Q: What does rVV10 give for a neutral Zr vacancy (site 2 of 3) in Zr$_3$S$_4$Te$_2$ (P3m1, No. 156) (supercell size: 36 atoms, reference: pure elements) (remark: doubtful: the cell, or its vacuum, may be too small for this result)?
A: The formation enthalpy is 4.57 eV.

Task: estimate the DFT-r2SCAN result for Fe$_2$AgAl$_3$(110) (P4/mmm, No. 123) (8.1 Å thick layer).
Answer: DOS within ~0.2 eV of E$_F$ 0.569 states/eV per atom and largest atomic spin magnetic moment 2.524 μB

Task: estimate the DFT-r2SCAN result for a C atom occupying a P lattice site (next to 4 Nb, 4 P and 1 Ta) in TaNbSi$_2$P$_2$ (P4mm, No. 99) (1 out of 16) (remark: doubtful: the result may have an error that comes from the set-up or the analysis).
Answer: ⟨d⟩ from the doped site to its 9 NNs 2.742 Å

Task: estimate the DFT-r2SCAN result for a Cl atom occupying a S lattice site in MgCu$_2$SiSSe$_3$ (Cm, No. 8) (1 out of 4).
Answer: a 7.986 Å, lattice parameter b 7.890 Å, cell parameter along the c axis 6.802 Å, ⟨d⟩ from the doped site to its 4 NNs 2.569 Å and volume change per atom 1.949 %

Q: What does r2SCAN+SOC give for Nb$_6$Mo(100) (C2/m, No. 12) (5.1 Å thick layer)?
A: The DOS within ~0.2 eV of E$_F$ is 1.269 states/eV per atom.

Task: estimate the DFT-r2SCAN result for W$_4$Pt$_4$Ag$_3$Au (I4mm, No. 107).
Answer: formation energy from the elements -0.13 eV atom⁻¹

Task: estimate the DFT-r2SCAN result for Lu5Sn3O (Fmmm).
Answer: DOS within ~0.4 eV of E$_F$ 0.536 states/eV per atom

Task: estimate the mBEEF result for Bi substituting for Nb (site 1 of 2) in HfZrNb2N4 (P3m1) (1 in 8).
Answer: DOS within ~0.4 eV of E$_F$ 0.260 states/eV per atom

Task: estimate the PET-OMAD-S (machine-learned potential) result for Pd$_2$Ge$_3$ (Pnma, No. 62).
Answer: formation energy from the elements -0.37 eV atom⁻¹

Task: estimate the BLYP result for the neutral O interstitial in In$_2$GaBAs$_4$ (Pmm2, No. 25) (supercell size: 32 atoms, reference: pure elements) (remark: doubtful: it includes the strain energy of another functional's geometry).
Answer: formation enthalpy -2.07 eV

Task: estimate the rVV10 result for Se substituting for Te (site 3 of 4) in GeBi4Te7 (P-3m1) (14.3% Se).
Answer: calculated widest gap in the density of states around E$_F$ 0.401 eV and calculated energy separation between the highest filled and lowest empty states 0.401 eV
As measured, undoped GeBi4Te7 (layered, alternating Bi2Te3 quintuple and GeBi2Te4 septuple layers, PbBi4Te7 type, P-3m1) has a band gap of 0.17 eV (single crystal, 23 K, ARPES).

Q: What does HISS give for a 2D sheet of ordered WS$_{1.5}$Te$_{0.5}$ (C2/m, No. 12) (number of layers: 1)?
A: The average electron effective mass is 0.37 m_e.

Task: estimate the PET-OMat-S (machine-learned potential) result for a neutral Pd vacancy (11-fold site) in MnPd$_5$As (P4/mmm, No. 123) (supercell size: 28 atoms, reference: pure elements).
Answer: formation enthalpy 1.28 eV

Q: What does DFT-HSE06 give for a neutral Ga interstitial in Ga$_3$Al$_5$PAs$_7$ (Pm, No. 6) (32 atoms per supercell)?
A: The calculated widest gap in the density of states around E$_F$ is 1.287 eV and the calculated energy separation between the highest filled and lowest empty states is 0.000 eV.

Task: estimate the MACE-MPA-0 (machine-learned potential) result for a Zn atom occupying a Pd lattice site (next to 2 Mo and 10 Pd) in MoPd$_7$ (Fmmm, No. 69) (1 out of 28).
Answer: ΔE$_{sub}$ -0.66 eV

Q: What does DFT-HSE06 give for SnGe3RuP4 (P1)?
A: The avg. distance from Sn to its 4 NNs is 2.485 Å.

Q: What does DFT-r2SCAN give for a neutral Br vacancy in KIn$_2$ClBr$_2$ (I4/mmm, No. 139) (30 atoms per supercell)?
A: The calculated widest gap in the density of states around E$_F$ is 1.720 eV and the calculated energy separation between the highest filled and lowest empty states is 0.000 eV.

Task: estimate the DFT-PBEsol result for In4HfSn2O12 (P1).
Answer: average volume per atom 12.2 Å^3/atom

Q: What does MS-PBEl give for Mg$_2$AgGa$_8$ (P4/mmm, No. 123)?
A: The DOS within ~0.4 eV of E$_F$ is 0.357 states/eV per atom.

Task: estimate the DFT-HSE06 result for an As atom occupying a P lattice site (site 3 of 3) in InAl$_2$P$_3$ (Cc, No. 9) (1 out of 24) (remark: doubtful: the cell isn't fully relaxed).
Answer: ΔE$_{sub}$ 0.17 eV

Q: What does DFT-PBEsol give for the (110) surface of KF (Pm-3m) (11.2 Å film)?
A: The calculated smallest direct gap is 4.789 eV.
Measurements on bulk KF (Fm-3m) find a band gap of 10.8 eV.

Task: estimate the DFT-HSE06 result for a neutral Zn-on-Ca antisite defect (9-fold site) in Ca$_3$Ni$_2$Zn$_2$Sb$_4$ (P-3m1, No. 164) (supercell size: 33 atoms, reference: pure elements) (remark: doubtful: it includes the strain energy of another functional's geometry).
Answer: formation enthalpy 2.59 eV

Q: What does r2SCAN+D4 give for Ba$_4$SbS$_2$(110) (Cmcm, No. 63) (8.9 Å thick layer)?
A: The E$_{vac}$ − E$_{CBM}$ is 1.86 eV.

Q: What does PBEsol+DMFT give for a Ca atom occupying a Mg lattice site (site 1 of 2) in Mg$_2$WMoO$_6$ (R3, No. 146) (1 out of 8)?
A: The maximum long-time d-shell magnetic moment in the paramagnetic phase is 2.474 μB and the max. d-shell μ$_{inst}$ is 2.737 μB.

Q: What does DFT-PBEsol give for TiTaMo$_4$(100) (Cmmm, No. 65) (4.4 Å thick layer)?
A: The γ$_{surf}$ is 2.97 J/m^2.

Q: What does DFT-r2SCAN give for a neutral In-on-Ta antisite defect in BaInTaO$_5$ (C2/c, No. 15) (32 atoms per supercell)?
A: The total magnetization of the cell is 2 μB and the largest atomic spin magnetic moment is 0.531 μB.

Q: What does DFT-r2SCAN give for a Sb atom occupying a Cr lattice site in CuAl2-type Cr$_2$B (1 out of 16)?
A: The ΔE$_{sub}$ is 3.05 eV.

Q: What does DFT-HSE06 give for Sc$_6$PtCu$_5$(010) (Cmmm, No. 65) (20.5 Å thick layer)?
A: The calculated energy band gap is 0.00 eV.

Q: What does DFT-r2SCAN give for the neutral H interstitial in ordered Sn$_{0.25}$Ge$_{0.375}$Si$_{0.375}$ (Amm2, No. 38) (32 atoms per supercell)?
A: The largest displacement of a host atom is 0.502 Å.

Q: What does DFT-HSE06 give for ordered Ta$_{0.5}$Nb$_{0.5}$Ru$_3$ (P4/mmm, No. 123)?
A: The DOS within ~0.4 eV of E$_F$ is 0.847 states/eV per atom and the ΔE$_{mix}$ vs. Pm-3m NbRu$_3$ and Pm-3m TaRu$_3$ is -0.679 meV per atom.

Q: What does DFT-PBEsol give for ordered chalcopyrite ZnSnP$_2$?
A: The calculated widest gap in the density of states around E$_F$ is 0.802 eV and the calculated energy separation between the highest filled and lowest empty states is 0.802 eV.
In the lab, it shows a band gap of 1.45 eV (chalcopyrite, 300 K, direct, undoped).

Task: estimate the optB88-vdW result for a neutral O vacancy (2-fold site) in Hg$_2$Sb$_2$O$_7$ (Fd-3m, No. 227) (supercell size: 44 atoms, reference: pure elements) (remark: doubtful: it includes the strain energy of another functional's geometry).
Answer: formation enthalpy 2.69 eV